Computed values

* TaRuNi<sub>4</sub> [F-43m, No. 216]: HISS (remark: doubtful: the run may have ended in a false, metastable or unconverged electronic or spin state) N(E) within ~0.2 eV of E<sub>F</sub> 0.564 states/eV per atom, spin polarisation near the Fermi level -29.80 %, largest local spin magnetic moment μ<sub>spin</sub> 1.885 μB
* Nb2Ru [P-3m1], at 4 GPa: r2SCAN+D3(BJ) N(E) within ~0.2 eV of E<sub>F</sub> 0.430 states/eV per atom
* SrCu<sub>3</sub>Zn<sub>2</sub> [P6/mmm, No. 191], on the lattice of SrRh3Zn2: optB88-vdW N(E) within ~0.2 eV of E<sub>F</sub> 0.353 states/eV per atom
* niobium germanium carbide MAX phase: LDA N(E) within ~0.2 eV of E<sub>F</sub> 0.368 states/eV per atom
* L12 Fe<sub>3</sub>Ga, +2% biaxial strain in the (001) plane: HSE03 N(E) within ~0.2 eV of E<sub>F</sub> 0.488 states/eV per atom, spin polarisation near the Fermi level -48.67 %, largest local spin magnetic moment μ<sub>spin</sub> 3.059 μB, E<sub>strained</sub> − E<sub>unstrained</sub> -11.85 meV per atom, average of the two in-plane principal stresses (tension taken as positive) -3.090 GPa [observed: unstrained Fe3Ga (Fm-3m): ordered moment 2.5 μB (for Fe)]
* titanium triselenide [P2<sub>1</sub>/m, No. 11], +1.2% shear strain between [010] and [100]: LDA N(E) within ~0.2 eV of E<sub>F</sub> 0.176 states/eV per atom
* Zr<sub>4</sub>TiGa [P4/mmm, No. 123]: PBEsol N(E) within ~0.2 eV of E<sub>F</sub> 1.102 states/eV per atom, G<sub>VRH</sub> 35.00 GPa, isotropic Young's modulus in the Voigt–Reuss–Hill (VRH) scheme 94.60 GPa, C11 158.5 GPa, C12 63.68 GPa, C13 94.14 GPa
* Y<sub>2</sub>S [P4/nmm, No. 129], on the lattice of Sc2S: SG4 N(E) within ~0.2 eV of E<sub>F</sub> 0.804 states/eV per atom